First-principles data

With HSE06, we obtain for SnGeAs2 (I-42d) a volume of 25.2 Å³/atom.
With PBEsol, we obtain for Mg3AsClI2 (Pm) a theoretical band gap of 1.52 eV.
Calculations on CaMg2H6 (P4/mmm) (+1.6% biaxial strain in the (110) plane) with r²SCAN+D3(BJ)-ATM (remark: without LO-TO splitting) yield a highest zone-center phonon frequency of 1715 cm-1.
With OFR2, we obtain for intermetallic Nb2NiAl3 (P6_3/mmc, #194) a density of states within about 0.4 eV of the Fermi level of 0.487 states/eV per atom.
Calculations on In5PSb4 (R3m) (+3% biaxial strain in the (0001) plane) with HISS yield a theoretical smallest direct gap of 0.221 eV, an energy relative to the unstrained cell of 19.06 meV/atom and a mean in-plane stress, positive in tension of 2.994 GPa.
Calculations on NbWSe4 (niobium tungsten selenide) (Cm, #8) with rVV10 yield a formation energy of -0.54 eV/atom.
With SOGGA11, we obtain for Na3ClF2 (P-3m1) an elastic Debye temperature of 340.3 K.
With r²SCAN+rVV10, we obtain for MgNb2O5 (magnesium niobium oxide) (Cmcm, #63) a volume of 14.0 Å³/atom.
Calculations on intermetallic Co7Au (Fm-3m, #225) with MACE-MPA-0 (machine-learned potential) (remark: without LO-TO splitting) yield a highest zone-center phonon frequency of 258 cm-1.
With BEEF-vdW, we obtain for HfZrO4 (hafnium zirconium oxide) (Pc, #7) a volume of 11.9 Å³/atom.
With r2SCAN, we obtain for Ti3Se (Cmcm) (remark: without LO-TO splitting) a highest zone-center phonon frequency of 300 cm-1.
Measurements on InAs (P63mc) find a thermal conductivity of 14 W/(m K) (nanostructure, 70 nm, along c, 295 K, 3-omega on suspended single nanowires). Calculations on wurtzite InAs (P63mc) (-4.5% biaxial strain in the (0001) plane) with r2SCAN yield a lowest optical phonon at the zone centre (negative if imaginary) of 38.00 cm⁻¹, a mean lattice thermal conductivity at 300 K of 22.26 W/(m K), a lattice thermal conductivity across the c axis at 300 K of 20.47 W/(m K), a lattice thermal conductivity along the c axis at 300 K of 25.85 W/(m K) and a mean lattice thermal conductivity at 300 K with a single isotope of each element of 22.31 W/(m K).